DFT results

We ran r2SCAN on Cr3Si in Pm-3n and found that its DOS within ~0.4 eV of E_F is 0.672 states/eV per atom. When the point defect N_O in TiO in Pm-3m, No. 221 (1 of 12 replaced) is calculated with PBE, the cell parameter a is 4.086 Å, the doped-site bond distance d_avg, averaged over the 4 nearest neighbours is 1.995 Å and the volumetric strain based on volume per atom is 0.331 %. When the neutral point defect H_i in A15 Nb3Ga in Pm-3n, No. 223 (32-atom host supercell, Nb-rich regime) is calculated with PET-MAD-S 1.6 (machine-learned potential), the formation energy E_f is -0.34 eV. We ran PBE on a neutral H interstitial in MgHfTa2O8 in P2 (24-atom cell, from the pure elements) and found that its formation energy E_f is 1.66 eV. When the (100) surface of B2Te5 in I4/m (16.0 Å film) is calculated with PBE+D3(BJ), the VBM depth below vacuum is 4.91 eV. When the point defect Al_V in MoVS4 in P-6m2, No. 187 (1 of 4 replaced) is calculated with rev-vdW-DF2, the DOS within ~0.4 eV of E_F is 0.369 states/eV per atom, the spin polarization P close to the Fermi level is 16.20 %, the total spin magnetic moment of the cell is 2.5 μB and the largest on-site spin moment is 0.757 μB. When Ga substituting for Pt (next to 3 S and 3 Se) in a sheet of Pt4S4TeSe3 (8.33% Ga) is calculated with PBEsol, the thickness between the outermost atoms is 2.785 Å, the doped-site bond distance d_avg, averaged over the 6 nearest neighbours is 2.547 Å and the relative change in area per atom is -0.560 %. When HfTi2N3 in Immm is calculated with PBE, the cell parameter a is 3.091 Å, the unit-cell edge length b is 4.373 Å, the c-axis length is 9.262 Å, the volumetric mass density is 8.390 g/cm^3, the ⟨d_NN⟩ is 2.149 Å and the min. internuclear distance is 2.130 Å. We ran PBE+D3(BJ) on Ta2PdS6 in C2/m, No. 12 and found that its cell parameter a is 11.59 Å, its unit-cell edge length b is 3.245 Å, its c-axis length is 9.839 Å, its volumetric mass density is 6.534 g/cm^3, its ⟨d_NN⟩ is 2.400 Å and its β (conventional cell) is 114.8 degrees. As measured, it has a = 11.787, b = 3.272, c = 9.971 Å (diffraction, on the paper's own axes). When the (11-20) surface of PbHgS2 in R3m (4.1 Å film) is calculated with HSE06@PBE, the CBM depth below vacuum is 3.02 eV. We ran PBEsol on the point defect Ag_Cu in tetra-auricupride (AuCu) (dopant: Ag, 12.5%) and found that its DOS within ~0.4 eV of E_F is 0.286 states/eV per atom. When NaBiSe2 in Fd-3m, No. 227 is calculated with LDA (remark: doubtful: it includes the strain energy of another functional's geometry), the E_f is -0.78 eV/atom. When a nanosheet of α-GeSe (2-layer slab) is calculated with optB86b-vdW, the VBM depth below vacuum is 4.67 eV. As measured, GeSe (orthorhombic (GeS-type, Pnma)) has an ionisation energy of 5.47 eV (photoemission). When TiTaC2 in R-3m is calculated with WC, the DOS within ~0.2 eV of E_F is 0.293 states/eV per atom and the avg. Fermi velocity v_F is 6.847 10⁵ m/s. When a nanosheet of Hf3Se5Te in Cm, No. 8 (thickness 1 layer) is calculated with PET-MAD-S 1.6 (machine-learned potential) (remark: doubtful: it includes the strain energy of another functional's geometry), the E_f is -1.43 eV/atom. When TaMoS4 in P-6m2 is calculated with r2SCAN+rVV10, the DOS within ~0.4 eV of E_F is 0.315 states/eV per atom. We ran PBEsol on the VMoGe4 (010) surface in P21/m, No. 11 (3.4 Å thick film) and found that its workfunction is 4.55 eV. We ran PBEsol on the neutral point defect Sb_i in InGaAlSb3 in P3m1, No. 156 (24-atom host supercell, chemical potentials taken from the elemental phases) (remark: doubtful) and found that its formation energy E_f is 2.18 eV. When pyrochroite H2MnO2 is calculated with rev-vdW-DF2 (remark: not the ground state), the calculated energy band gap is 0.53 eV. When the RhCo (11-20) surface in P-6m2, No. 187 (5.2 Å thick film) is calculated with PBEsol, the largest on-site spin moment is 2.115 μB. When a (100) film of Hf2Pd (about 8 Å thick, with Ag for the outermost Pd) is calculated with PBEsol, the ⟨d_NN⟩ is 2.832 Å, the thickness between the outermost atoms is 6.587 Å and the substituent–host NN distance in the slab is 2.906 Å. When Mg4SnGeSi2N8 in P1, No. 1 is calculated with MACE-MPA-0 (machine-learned potential), the polycrystalline shear modulus in the Voigt-Reuss-Hill approximation is 80.97 GPa, the isotropic Young's modulus in the Voigt–Reuss–Hill (VRH) scheme is 205.1 GPa, the maximum phonon frequency at Γ (simulation cell) is 776.2 cm⁻¹ and the ΔE_mix vs. Pc Mg2GeSiN4 and Pc Mg2SnSiN4 is 8.668 meV/atom. We ran PBE on a nanosheet of ScSbTe3 and found that its CBM depth below vacuum is 4.85 eV. We ran HSE06@PBE on Ga3P2As in Imm2, No. 44 and found that its calculated minimum direct band gap is 2.223 eV. When the (010) surface of Ti2SiGe in C2/m (3.6 Å film) is calculated with PBE, the workfunction is 4.09 eV. We ran PBE on BeAlGaO4 in P21/m, No. 11 and found that its volumetric mass density is 3.626 g/cm^3, its ⟨d_NN⟩ is 1.728 Å, its cell parameter a is 7.681 Å, its unit-cell edge length b is 2.993 Å, its c-axis length is 7.727 Å and its β (conventional cell) is 119.0 degrees. We ran PBEsol on a (100)-oriented film of NaHS (thickness ≈ 11 Å, indices referred to the ordered cell, Li substituted for the outermost Na) and found that its CBM depth below vacuum is 2.69 eV. When AlInPAs in Cm, No. 8 is calculated with GFN1-xTB (tight binding), the mean atomic volume is 23.6 Å³ per atom. We ran vdW-DF-cx on PbSnSe3 in R3m, No. 160 and found that its DOS within ~0.2 eV of E_F is 0.277 states/eV per atom. When Ti3Hf2C2N3 in I4/mmm, No. 139 is calculated with PBE, the DOS within ~0.4 eV of E_F is 0.354 states/eV per atom. When W3MoGe2Si6 in Imm2 is calculated with PW91, the DOS within ~0.4 eV of E_F is 0.168 states/eV per atom. We ran HSEsol on the Al5P4As (11-20) surface in R3m, No. 160 (7.9 Å thick film) and found that its calculated energy band gap is 1.99 eV.